crystal; symmetry; system; method; remark; result; expt.
Al3PtY3Si2; P-62m, no. 189; (10-10) surface, 17.8 Å thin film; PET-OMAD-S (machine-learned potential); -; surface energy σ 1.3 J m-2; -
gamma-manganese tetraphosphide; -; -; PBEsol+DMFT; -; "largest persistent d-electron local moment in the paramagnet 0.089 Bohr magnetons; max. instantaneous d moment 1.688 Bohr magnetons"; -
TaOI2; C2/m, no. 12; -; HSE06+D3; -; average volume per atom 27 Å3/atom; volume = 26.61 Å³/atom (293 K, diffraction)
Hf5YN6; C2/m, no. 12; (010) surface, 14.5 Å thin film; BEEF-vdW; doubtful; average DOS within approximately ±0.2 eV of the Fermi level 0.380 states/eV per atom; -
MoSrGeO5; C2/c, no. 15; -; DFT-LDA; doubtful: the moment doesn't fit the electron count, so bands are partly filled on this k-mesh; "calculated widest gap in the density of states around EF 1.984 eV; calculated energy separation between the highest filled and lowest empty states 0.000 eV"; -
TaW2Mo; Pmmm; neutral W vacancy (next to 4 Mo and 4 W), 32-atom cell, from the pure elements; r²SCAN; -; defect formation enthalpy ΔHf 4.8 eV; -
Sc4Y4As4BiSb3; R3m; -; GGA-PBEsol; -; bulk modulus B0 76 GPa; -
CuAgRuO4; Imma, no. 74; neutral silver monovacancy, 28-site supercell; r²SCAN; -; "mean outward NN displacement Δr around the defect -0.013 Å; largest atomic shift in the host crystal 0.061 Å"; -
Al2PtRh; Cmmm, no. 65; neutral rhodium antisite on the platinum site, 32-atom supercell, elemental reference states; SCAN+rVV10; doubtful: it includes the strain energy of another functional's geometry; defect formation enthalpy ΔHf -0.1 eV; -
Sn4Ti6Zr; R-3m, no. 166; -; r²SCAN; -; average DOS within approximately ±0.4 eV of the Fermi level 0.988 states/eV per atom; -
Al3Ag2CuY3; P-62m, no. 189; -; r²SCAN; -; "average DOS within approximately ±0.4 eV of the Fermi level 0.498 states/eV per atom; E_mix (ref. YAgAl and YCuAl, both P-62m) -18.66 meV atom⁻¹"; -
Zn6Ir3Mg2; C2/m, no. 12; -; GGA-PBEsol; -; average volume per atom 14 Å3/atom; -
LaMg8; I4/mmm, no. 139; (110) surface, 6.8 Å thin film; HSEsol; -; calculated band gap 0.0 eV; -
Al2Ga2N3P; Cmm2, no. 35; neutral aluminum antisite on the gallium site, 32-site supercell; HSE; -; "calculated widest gap in the density of states around EF 0.805 eV; calculated energy separation between the highest filled and lowest empty states 0.805 eV"; -
Nb7Mo; P4/mmm; neutral Nb vacancy (site 1 of 4), 32-atom cell, Mo-rich; PET-MAD-S 1.6 (machine-learned potential); -; defect formation enthalpy ΔHf 2.7 eV; -
W3B4; Immm; -; GGA-PBEsol; -; average DOS within approximately ±0.4 eV of the Fermi level 0.359 states/eV per atom; -
W2Nb; Fd-3m, no. 227; yttrium substituting for niobium, 1 out of 8; WC; -; average DOS within approximately ±0.4 eV of the Fermi level 0.846 states/eV per atom; -
CuAu-ordered CuInS2; P-4m2; Ag substituting for Cu, 12.5% Ag; GGA-PBEsol; -; calculated energy separation between the highest filled and lowest empty states 0.000 eV; -
MnTiHfMg3N6; C2, no. 5; -; r²SCAN; -; "average nearest-neighbor distance around Ti (CN = 6) 2.094 Å; average nearest-neighbor distance around Mn (CN = 6) 2.068 Å"; -
Y2LiNaF8; Cmcm, no. 63; chlorine substituting for fluorine (next to 1 Na and 2 Y), 1 out of 16; HSE; -; "calculated widest gap in the density of states around EF 8.074 eV; calculated energy separation between the highest filled and lowest empty states 8.074 eV"; -
Co3Fe2; R-3m, no. 166; (10-11) surface, 4.2 Å thin film; DFT-LDA; not the ground state; calculated band gap 0.0 eV; -
Nb15Rh; Pm-3m; Ta substituting for Nb (site 4 of 4), 1 in 30; BEEF-vdW; -; average DOS within approximately ±0.4 eV of the Fermi level 1.176 states/eV per atom; -
B8N3P4As; Pmm2, no. 25; germanium substituting for boron (site 1 of 6), 1 out of 32; HSE; -; "cell length a 3.020 Å; cell length b 6.096 Å; unit-cell edge length c 8.428 Å; mean dopant–neighbour distance over the 2 closest atoms 2.006 Å; relative change in mean atomic volume 2.079 %"; -
Ti2ZrHf2S10; C2/m, no. 12; 2D slab, 2-layer; rev-vdW-DF2; -; hole conductivity effective mass (directional harmonic mean) 0.218 m₀; -
Y6SbP2Se3; P-1, no. 2; sulfur substituting for phosphorus, 1 out of 6; r²SCAN; -; substitution energy -0.5 eV; -
Hf3Ni4Ge2Si2; C2/m; In substituting for Si, 1 in 6; r²SCAN; -; substitution energy 2.2 eV; -
MgAg2SnTe4; I-42m; Zn substituting for Mg, 1 in 5; r²SCAN; -; "cell length a 6.397 Å; unit-cell edge length c 13.04 Å; mean dopant–neighbour distance over the 4 closest atoms 2.692 Å; relative change in mean atomic volume -0.904 %"; -
Ti2RuRhCo2Al2; P-4m2; -; WC; -; "average DOS within approximately ±0.4 eV of the Fermi level 0.537 states/eV per atom; largest local spin magnetic moment μ_spin 0.015 Bohr magnetons"; -
AgCu3V4O12; Im-3; neutral Ag-on-V antisite, 40-atom cell; HSE; doubtful: a missing or small moment may come from starting with too little spin, or none; average DOS within approximately ±0.4 eV of the Fermi level 0.290 states/eV per atom; -
CaLaPt4Sn2; P-6m2; -; optB86b-vdW; -; average DOS within approximately ±0.4 eV of the Fermi level 0.504 states/eV per atom; -
YTiNO2; I212121; neutral Ti vacancy, 40-atom cell; GW (G0W0 from HSE06); doubtful; calculated widest gap in the density of states around EF 1.827 eV; -
AlGaHf; P4/nmm, no. 129; (001) surface, 20.9 Å thin film; DFT-LDA; doubtful: it includes the strain energy of another functional's geometry; surface energy σ 1.8 J m-2; -